Computed values

TiSi₃O₈ (space group R3m, rhombohedral) by PBEsol+U => volume 19.1 Å3/atom
α-tin selenide by PBE0@PBE (remark: doubtful: the step to a band edge, which was taken from another method's bands, may not hold here) => calculated band gap E_g 1.67 eV [experiment: band gap 0.98 eV (orthorhombic layered, 80 K, optical absorption)]